Within HSEsol, EuSrAsI (R3m) (+4.5% shear strain between [1-100] and [0001]) is found to have a magnetic moment of 1.75 μB per atom. Al3BN4 (#6) (at 2 GPa) was studied in DFT-PBE, where its volume equals 9.4 Å³ per atom. In the lab, SnSe2 (P-3m1) shows a band gap of 1.0 eV (n-type). 1T-SnSe2 (P-3m1) was studied in GW (G0W0@PBE) (remark: doubtful: the step to a band edge, which was taken from another method's bands, may not hold here), where its computed band gap equals 0.68 eV. Within LAK, FeCo2Ni intermetallic (#123) is found to have a density of states within about 0.2 eV of the Fermi level of 0.625 states/eV per atom, a mean Fermi velocity of 4.588 10⁵ m/s, a spin polarisation near the Fermi level of -64.54 % and a largest spin moment on one atom of 2.969 μB. Y2Sc3N5 (yttrium scandium nitride) (#166) (-0.75% biaxial strain in the (10-10) plane) was studied in DFT-PBEsol, where its lattice constant c equals 39.78 Å, its density equals 5.177 g/cm³, its mean distance to the nearest neighbour equals 2.284 Å, its shortest distance from N to its first shell of neighbours equals 2.263 Å, its longest distance from N to its first shell of neighbours equals 2.369 Å and its strain normal to the (10-10) plane equals 0.394 %. As measured, unstrained TiO2 (P42/mnm) has a volume of 10.39 Å³/atom (diffraction). TiO2-II (#60) (-2% uniaxial strain along [010]) was studied in SevenNet-0 (machine-learned potential), where its volume equals 10.4 Å³ per atom. PbZnSSe (#156) (+1.5% uniaxial strain along [1-100], other dimensions held) was studied in PBE+D3(BJ), where its mean distance to the nearest neighbour equals 2.559 Å, its shortest distance from Se to its first shell of neighbours equals 2.767 Å and its longest distance from Se to its first shell of neighbours equals 2.815 Å. Within DFT-PBEsol, Al3S4 (aluminum sulfide) (#227) is found to have a lowest optical phonon at the zone centre (negative if imaginary) of 124.9 cm⁻¹. In experiments on MgV2O4 (I41/amd), the ordered moment is 0.7 μB (for V, neutron diffraction). MgV2O4 (magnesium vanadium oxide) (#141) was studied in DFT-PBEsol (remark: doubtful: differences from other cells or methods may come from unequal k-meshes, smearings or other settings), where its largest spin moment on one atom equals 1.265 μB. Within SevenNet-l3i5 (machine-learned potential), PbGe3 (P-4m2) is found to have an elastic constant C44 of 14.92 GPa, a Poisson's ratio (Hill average) of 0.374, a longitudinal speed of sound in a polycrystal of 3.310 km/s, a transverse speed of sound in a polycrystal of 1.485 km/s and an elastic Debye temperature of 163.6 K. Within PET-MAD-S 1.6+D3(BJ) (machine-learned potential), ZrSiC2 (#160) is found to have a formation energy of -0.05 eV per atom. Within EAM (force field), L10 NiPt (#123) is found to have a bulk modulus of 215 GPa.